{"compound": "Hf3Nb2As3", "space_group": "P63/mcm", "method": "r²SCAN", "volumetric mass density [g/cc]": 10.96, "cohesive energy [eV atom⁻¹]": 5.86, "density of states at the Fermi energy [per eV per atom]": 0.571}
{"compound": "Bi₃Al₅O₁₂", "space_group": "Ia3̄d", "method": "r²SCAN", "shear elastic modulus [GPa]": 88, "modulus of elasticity in tension [GPa]": 225}
{"compound": "ilmenite-type MnGeO3", "space_group": "R-3", "system": "(0001) surface", "method": "r2SCAN+U", "surface energy γ [J m-2]": 0.81}
{"compound": "Li₄Sc₂O₅", "space_group": "R3m", "method": "HSE06", "calculated smallest direct gap [eV]": 5.08}
{"compound": "B2 YRh", "space_group": "Pm3̄m", "system": "(111) surface", "method": "LDA", "E_vac − EF [eV]": 3.55}
{"compound": "InSbO3", "space_group": "R-3", "method": "vdW-DF-cx", "calculated bandgap [eV]": 0.99}
{"compound": "YCoAl₂", "space_group": "Cmcm", "method": "r2SCAN+rVV10", "volumetric mass density [g/cc]": 4.79, "decomposition energy ΔEd (compound minus competing phases) [meV/atom]": 22, "cohesive energy [eV atom⁻¹]": 4.69, "density of states at the Fermi energy [per eV per atom]": 0.74}
{"compound": "Sr₇AgTi₆Ir₂O₂₄", "space_group": "P1", "method": "HSE06", "mean atomic volume [Å³ per atom]": 11.8}
{"compound": "ScIrO₄", "space_group": "P2₁/c", "system": "interstitial Na atom", "method": "r²SCAN", "relaxation volume Ω_rel of an interstitial sodium atom [Å3]": 8.9, "change in the cell's net magnetic moment due to a single sodium interstitial [μB]": 0.99}
{"compound": "FeCoPt₂", "space_group": "P4/mmm", "method": "r²SCAN", "formation energy of the most stable exchange antisite pair [eV]": -0.29}
{"compound": "Ti4GeSi3", "space_group": "P21/m", "system": "interstitial B", "method": "r²SCAN", "binding energy (BE) of one additional B atom [eV]": -1.23, "relaxation volume Ω_rel of an interstitial boron atom [Å3]": 6.7, "change in the cell's net magnetic moment due to a single boron interstitial [μB]": 0.00}
{"compound": "cubic InN", "method": "r²SCAN", "formation energy [eV atom⁻¹]": -0.09, "expt.": "InN (P63mc): formation enthalpy = -4.2 kcal/mol, or -0.0911 eV/atom (298 K)"}
{"compound": "FeCo₄Ni₄", "space_group": "I4/mmm", "system": "(301) surface", "method": "r²SCAN", "O adsorption energy (r2SCAN) [eV]": -0.466}
{"compound": "Cs₁₂CrIr₃F₂₈", "space_group": "Immm", "method": "r²SCAN", "mean atomic volume [Å³ per atom]": 20.4}
{"compound": "WIn₁₅Sb₈P₈", "space_group": "C2", "method": "r2SCAN+rVV10", "maximum local magnetic moment [μB]": 0.55, "volume magnetization μ0M [T]": 0.00, "absolute DOS spin polarization at EF [%]": 0.00, "energy of the lowest non-ferromagnetic order relative to the ferromagnetic state [meV per magnetic atom]": -4}
{"compound": "Ba₃CoO₅", "space_group": "I4/mcm", "method": "r²SCAN", "volumetric mass density [g/cc]": 5.93, "decomposition energy ΔEd (compound minus competing phases) [meV/atom]": -12, "cohesive energy [eV atom⁻¹]": 5.19}
{"compound": "Mg3CdS4", "space_group": "P-43m", "system": "Ag on Mg's site", "method": "the study of a defect (r2SCAN, against HSE06's band edges, with one trapped carrier's self-interaction removed)", "defect formation energy (DFE) with EF at the center of the band gap, under defect-favoring growth conditions [eV]": 0.57}
{"compound": "CuNbO₃", "space_group": "R3̄", "method": "r²SCAN", "mean atomic volume [Å³ per atom]": 11.4, "expt.": "CuNbO3 (C2/m): volume = 13.54 Å³/atom (diffraction)"}
{"compound": "Ti₂TcRh", "space_group": "Fm3̄m", "system": "(110) surface", "method": "the study of adsorption in HSE06 (starting from r2SCAN's structures)", "HSE06 adsorption energy of CO [eV]": -2.346}
{"compound": "CuInGeS4", "space_group": "I-4", "method": "DD-r2SCANH with spin-orbit coupling", "smallest vertical gap relative to the band gap Eg, both from DD-r2SCANH [eV]": 0.00}
{"compound": "Ba2ZnS3", "space_group": "Pnma", "method": "r²SCAN", "volumetric mass density [g/cc]": 4.49, "decomposition energy ΔEd (compound minus competing phases) [meV/atom]": -16, "cohesive energy [eV atom⁻¹]": 4.36, "expt.": "density = 4.52 g/cm³ (orthorhombic, calculated from lattice parameters)"}
{"compound": "V₅SiC₂", "space_group": "Immm", "system": "(110) surface", "method": "r²SCAN", "surface energy γ [J m-2]": 2.80}
{"compound": "Cd3ZnSe4", "space_group": "I-42m", "method": "r2SCAN+rVV10, without spin-orbit coupling, at 300 K", "electron density-of-states effective mass [m_e]": 0.10, "valence-band DOS effective mass [m_e]": 1.74}
{"compound": "MgZn₄Te₅", "space_group": "P3m1", "method": "the study of doping limits (r2SCAN, against HSE06's band edges)", "n-type pinning energy below the CBM [eV]": 0.29}
{"compound": "CaBeO₂", "space_group": "P2₁2₁2₁", "method": "HSE06", "net magnetization [μB/atom]": 0.00}
{"compound": "CuTaS₃", "space_group": "Pnma", "method": "r²SCAN", "K0 [GPa]": 49}
{"compound": "La₃In₅", "space_group": "Cmcm", "method": "r2SCAN+rVV10", "calculated bandgap [eV]": 0.00}
{"compound": "WGa₃₁Sb₈As₂₄", "space_group": "R3m", "method": "r2SCAN+rVV10", "calculated bandgap [eV]": 0.00}
{"compound": "LaTa₂Ge₂", "space_group": "I4/mmm", "system": "face: (1 1 2)", "method": "r2SCAN+rVV10", "minimum surface energy among terminations of the (112) plane [J m-2]": 1.41}
{"compound": "orthorhombic LaGaO₃", "space_group": "Pnma", "method": "r2SCAN+rVV10", "net magnetization [μB/atom]": 0.00}
{"compound": "Mn4Ni15Ga", "space_group": "P4/mmm", "system": "interstitial Zn", "method": "r²SCAN", "remark": "with one Ni atom pushed out of its site, with the framework broken", "binding energy (BE) of one additional Zn atom [eV]": -2.83}
{"compound": "PdTe₅", "space_group": "P2/m", "method": "r2SCAN+rVV10", "formation energy [eV atom⁻¹]": -0.14}